DFT results

Calculations on AlN₅Sc₄(010) surface in Immm, no. 71 (slab thickness = 6.7 Å) with DFT-PBEsol yield a computed lowest direct bandgap of 0.346 eV.
With HSE06@PBE, we obtain for alpha-cristobalite silica in P4₁2₁2, no. 92 a computed lowest direct bandgap of 7.628 eV. In experiments on SiO2 (P42/mnm), the optical gap is 8.75 eV (single crystal, 290 K, optical absorption threshold).
Calculations on a 2D sheet of lanthanum oxyiodide in P4/nmm, no. 129 (1 monolayer) with revPBE+D3(BJ) yield a computed lowest direct bandgap of 3.451 eV. Experimentally, bulk LaOI (P4/nmm) has a band gap of 4.82 eV (powder, diffuse reflectance).
With HSE06@PBE, we obtain for sodium hexachloroniobate in P2₁/c, no. 14 a computed lowest direct bandgap of 3.874 eV.
Calculations on B₂NP(11-20) surface in R3m, no. 160 (slab thickness = 5.8 Å) with DFT-HSE06 yield a computed lowest direct bandgap of 2.073 eV.
With HSE06@PBE, we obtain for InKTe₂(101) surface in I4/mcm, no. 140 (slab thickness = 11.4 Å) a computed lowest direct bandgap of 2.110 eV.
With PW91, we obtain for Li₂NbO₆Sb in Amm2, no. 38 a computed lowest direct bandgap of 1.475 eV.
Calculations on perovskite sodium magnesium fluoride in Pnma, no. 62 with HSE06@PBE yield a computed lowest direct bandgap of 9.423 eV.
With TPSS, we obtain for a film with its surfaces parallel to the (100) planes of AsGa₂P (~8 Å thick ({11-20} of the parent hexagonal lattice)) a computed lowest direct bandgap of 1.903 eV.
Calculations on a sheet of SiH in P-3m1 (2 layers) with PBE0@PBE (remark: doubtful: differences from other cells or methods may come from unequal k-meshes, smearings or other settings) yield a computed lowest direct bandgap of 3.727 eV.
Calculations on rutile-type magnesium hydride(001) surface (slab thickness = 4.5 Å) with DFT-HSE06 yield a computed lowest direct bandgap of 4.255 eV.
Calculations on magnesium germanium arsenide(010) surface in Pna2₁, no. 33 (slab thickness = 4.2 Å) with HSE06@PBE yield a computed lowest direct bandgap of 1.952 eV.
With PBEsol+D3(BJ), we obtain for a 2D sheet of magnesium alanate in P-3m1, no. 164 (2-layer slab) a computed lowest direct bandgap of 4.760 eV.
With WC, we obtain for the (110) surface plane of galena (lead sulfide) in Fm-3m, no. 225 (slab thickness = 8.5 Å) a computed lowest direct bandgap of 1.396 eV. In experiments on bulk PbS (rocksalt, Fm-3m), the smallest direct gap is 0.41 eV (300 K, direct).
With HSE06@PBE, we obtain for the (110) surface plane of periclase (magnesium oxide) (slab thickness = 4.5 Å) a computed lowest direct bandgap of 2.894 eV. Measurements on bulk MgO (Fm-3m) find a band gap of 7.67 eV (ground-state structure, not zinc-blende).
Calculations on matlockite-type BaFI in P4/nmm with PBE+D3(BJ) yield a computed lowest direct bandgap of 3.877 eV.
With HSE06@PBE, we obtain for scheelite-type barium tungstate(001) surface (slab thickness = 9.7 Å) a computed lowest direct bandgap of 6.263 eV.
Calculations on the (010) surface of TiSiO4 in Cmmm (9.4 Å film) with DFT (LDA) yield a computed lowest direct bandgap of 0.572 eV.
With DFT-PBEsol, we obtain for Pb₂SSe(110) surface in P4mm, no. 99 (slab thickness = 18.4 Å) a computed lowest direct bandgap of 0.749 eV. Experimentally, bulk PbS0.5Se0.5 (alloy, Fm-3m) has a band gap of 0.33 eV (300 K).
Calculations on rock-salt cesium iodide(110) surface (slab thickness = 13.5 Å) with HSE06@PBE yield a computed lowest direct bandgap of 4.403 eV. In experiments on bulk CsI (Pm-3m), the band gap is 6.2 eV.
With DFT-PBE, we obtain for AlGaN₂(11-20) surface in P3m1, no. 156 (slab thickness = 9.5 Å) a computed lowest direct bandgap of 2.223 eV.
With DFT (LDA), we obtain for the (11-20) surface of GaAlSbAs in R3m (8.3 Å film) a computed lowest direct bandgap of 1.138 eV.
With HSE06@PBE, we obtain for GeO₄Si(110) surface in I4₁md, no. 109 (slab thickness = 4.3 Å) a computed lowest direct bandgap of 4.999 eV.
With DFT-HSE06, we obtain for a 2D sheet of rhombohedral bismuth triiodide (2-layer slab) a computed lowest direct bandgap of 3.156 eV. Measurements on bulk BiI3 (R-3) find a smallest direct gap of 1.96 eV (single crystal, spectroscopic ellipsometry).
Calculations on a (001) film of OsSe2 (about 9 Å thick, with S for the outermost Se) with DFT-PBE yield a computed lowest direct bandgap of 0.284 eV.
With PW91, we obtain for hexagonal lanthanum chloride a computed lowest direct bandgap of 3.999 eV. Experiment gives LaCl3 (P63/m) a band gap of 7.0 eV.
With DFT (LDA), we obtain for a 2D sheet of Bi₂GeTe₄ in R3m, no. 160 (1 monolayer) a computed lowest direct bandgap of 0.610 eV. When bulk Bi2GeTe4 (R-3m) is measured, the band gap is 0.2 eV.
Calculations on a film with its surfaces parallel to the (110) planes of boron nitride (film thickness ~8 Å) with DFT-HSE06 yield a computed lowest direct bandgap of 4.565 eV.
Calculations on AlAs₄Ga₃(11-20) surface in P3m1, no. 156 (slab thickness = 4.0 Å) with HSE06+D3(BJ) yield a computed lowest direct bandgap of 2.538 eV. Measurements on Ga0.75Al0.25As (alloy, F-43m) find a band gap of 1.81 eV (film, 300 K, direct, reflectivity).
With HSE06@PBE, we obtain for silicon(001) surface in C2/m, no. 12 (H-terminated 17.3 Å slab) a computed lowest direct bandgap of 1.671 eV. When bulk Si (Fd-3m) is measured, the smallest direct gap is 3.3 eV (298 K).
With HSE06@PBE, we obtain for CsNiCl3-type cesium cadmium bromide(10-10) surface (slab thickness = 13.2 Å) a computed lowest direct bandgap of 4.170 eV. As measured, bulk CsCdBr3 (P63/mmc) has an optical gap of 4.1 eV (experimental value quoted from earlier work).
With DFT (LDA), we obtain for a 2D sheet of SbScSeTe₂ in Cm, no. 8 (1 monolayer) a computed lowest direct bandgap of 0.150 eV.